DFT results

HSE06 gives a Te-on-Se substitution (5-fold site) in CaSe4Y2 (P2/m, #10) (1 in 16) (remark: doubtful: it includes the strain energy of another functional's geometry) a substitution energy of 0.9 eV.
TM predicts that Ba2Ag (P-3m1) (remark: doubtful: it includes the strain energy of another functional's geometry) has an enthalpy of formation of 0.0 eV atom⁻¹.
optB88-vdW predicts that the (11-20) surface of BaPdP (P-6m2) (8.3 Å film) has a workfunction of 3.2 eV.
BLYP gives a Ti-on-La substitution in AlLaO6W (P312, #149) (1 in 6) a total spin moment per cell of 1 Bohr magnetons and a largest local magnetic moment (spin contribution) of 0.626 Bohr magnetons.
HISS gives an ultrathin sheet of I3Y a conduction band minimum below the vacuum level of 3.5 eV.
HSE06 gives a S-on-Se substitution in a sheet of HgSe2Te (1 in 24) a lattice constant a of 3.985 angstrom, a unit cell dimension b of 6.730 angstrom, a thickness between the outermost atoms of 2.999 angstrom, an avg. dopant–NN distance of 2.339 angstrom and a ΔA_atom/A_atom of -0.274 %.
r2SCAN+rVV10 predicts that a Co-on-Pt substitution in Ge2LaMgPt (I-4m2, #119) (1 in 5) has a substitution energy of 2.0 eV.
PET-OMat-S (machine-learned potential) predicts that CoIrNi2 (P4/mmm, #123) (remark: doubtful: the cell and its end members may not have kept one structure) has a formation energy referenced to the Pm-3m phases of CoIr3 and CoNi3 of 24.47 meV per atom.
LDA predicts that a sheet of Y2O2BrI (P4mm) (2 layers) has a conduction band minimum below the vacuum level of 3.0 eV.
As measured, undoped O4ScV (I41/amd) has an optical gap of 3.49 eV (77 K, lowest band of the luminescence excitation spectrum). HSE06 gives a Ga-on-vanadium substitution in scheelite O4ScV (1 in 8) a computed max. energy gap near E_F of 2.821 eV, a computed E_LUMO − E_HOMO of 0.000 eV, a total spin moment per cell of 2 Bohr magnetons and a largest local magnetic moment (spin contribution) of 0.372 Bohr magnetons.
r²SCAN gives a neutral Mg-on-Cu antisite in Ba4Mg2RhCu (P-6m2) (32-atom cell) a density of states within about 0.4 eV of the Fermi energy of 0.937 states/eV per atom.
GGA-PBEsol gives a neutral Zn vacancy in SrZn2Al6 (P4/mmm) (36-atom cell, from the pure elements) an energy of formation of 0.8 eV.